First-principles data

compound, space group, system, lab value, theory, remark, cell volume per atom [Å3/atom]
Fe2CoPd3, P2/m, -, -, r2SCAN meta-GGA, -, 13.6
V4Ni, Fmmm, -, -, r2SCAN meta-GGA, -, 12.6
SnHfS2Se2, "C2/m, no. 12", -, -, rev-vdW-DF2, -, 24.4
CuInSeS, Cc, -, -, r2SCAN meta-GGA, -, 22.8
TaRuCu3Pt, "Cc, no. 9", -, -, r2SCAN meta-GGA, -, 13.4
Y2AgCd, P4/mmm, +1.2% biaxial strain in the (001) plane, -, DFT (PBEsol), -, 24.2
NiP, "Cmcm, no. 63", -, NiP (Pbca): volume = 12.72 Å³/atom (diffraction), DFT (PBEsol), -, 12.1
Mn2FePtPd2, "P4mm, no. 99", +3% axial strain in the [110] direction, -, r2SCAN meta-GGA, not the ground state, 14.8
Ta4N5, "I4/m, no. 87", -, -, PET-OMAD-S (machine-learned potential), -, 11.0
ZrTiIr4Cu2, "P4/mmm, no. 123", -, -, SevenNet-l3i5 (machine-learned potential), doubtful: it relaxed to a cell whose proportions differ from the given one's by over 8%, 14.9
MgZr4N5, "Immm, no. 71", +1.5% (001) biaxial strain, -, HSE06 hybrid DFT, -, 11.9
Ca2Ir4InGe3, "P-4m2, no. 115", -, -, DFT (PBEsol), -, 18.4
fcc Ir, "Fm-3m, no. 225", -3% (110) biaxial strain, unstrained Ir (Fm-3m): volume = 14.15 Å³/atom (diffraction), GFN1-xTB (tight binding), -, 14.8
Ge3Sc2Se3Te3, "R3m, no. 160", -, -, rev-vdW-DF2, -, 26.3
Ni3Si4, "C2/m, no. 12", +1.2% (010) biaxial strain, -, r2SCAN meta-GGA, -, 12.6
C5H8NO3PS, "P2_1/c, no. 14", at p = 4.5 GPa, "C5H8NO3PS (P21/c) at ambient pressure: volume = 10.47 Å³/atom (180 K, diffraction)", r2SCAN+D3(BJ), -, 8.6